Calculated properties

Cu2Mo (I4/mmm) by rSCAN => density of states within about 0.2 eV of the Fermi energy 0.592 states/eV per atom, average band velocity magnitude at EF 5.558 10⁵ m/s
Ti2Ni2Ga (Cmmm) by DFT (PBEsol) => minimum optical phonon frequency ω_min at the Γ point (imaginary modes negative) 114.6 1/cm
AgF4Sr (I4/mcm) by DFT (PBEsol) => density of states within about 0.4 eV of the Fermi energy 0.448 states/eV per atom, polycrystalline shear modulus in the Voigt-Reuss-Hill approximation 22.83 GPa, E_VRH 61.34 GPa, C11 87.93 GPa, C12 49.36 GPa, C13 51.63 GPa
N3NbTa2 (Amm2) by LAK (remark: doubtful: it includes the strain energy of another functional's geometry) => formation energy per atom -1.25 eV per atom
Pd5Pt (P-6m2) by r2SCAN meta-GGA => volumetric mass density 13.38 g/cm^3, nearest-neighbor distance averaged over all atoms 2.739 Å, unit-cell parameter a 2.739 Å, c lattice constant 13.90 Å, ⟨dNN⟩ (Pd site, 12-fold coordination) 2.770 Å
K2CdPbO4 (P2/m) by r2SCAN meta-GGA => calculated energy band gap 1.21 eV
Ba3In2O6 (I4/mmm), +4.5% shear strain between [110] and [001] by r²SCAN+SOC => calculated energy band gap 1.41 eV; vs measured: unstrained Ba3In2O6 (tetragonal, I4/mmm): band gap 2.8 eV (powder)
AgIn2Ti2Zr (I4/mmm) by r²SCAN+SOC => mean atomic volume 19.2 Å^3/atom
Ca2O7Sn2Sr (I4/mmm) by DFT (PBEsol) => electron band mass 0.34 mₑ
Ag2CuZr (I-4m2), on the lattice of ZrAuAg2 by r2SCAN meta-GGA => calculated energy band gap 0.00 eV
Cs5AuO2Te (P4/mmm) by GAM => calculated direct band gap 0.795 eV
TaNbWSi6 (Fmm2) by r2SCAN meta-GGA => mean atomic volume 14.2 Å^3/atom
ZrSH2 (R3m) by HSE06 hybrid DFT => unit-cell parameter a 3.442 Å, c lattice constant 13.04 Å, volumetric mass density 4.663 g/cm^3, nearest-neighbor distance averaged over all atoms 2.133 Å
Cd3Hg3Se5Te (P3m1) by PET-MAD-S 1.6 (machine-learned potential) => C44 10.48 GPa, Poisson's ratio (Hill) 0.367, isotropic aggregate VP 3.071 km/s, shear sound speed (polycrystalline) 1.409 km/s, θD from elastic constants 151.6 K
Ca3La2 (R-3m), at 6 GPa by DFT (PBEsol) => minimum optical phonon frequency ω_min at the Γ point (imaginary modes negative) 29.65 1/cm
CsCl-type potassium hydride (Pm-3m), -2.4% biaxial strain in the (001) plane by r2SCAN meta-GGA => low-frequency dielectric constant 8.8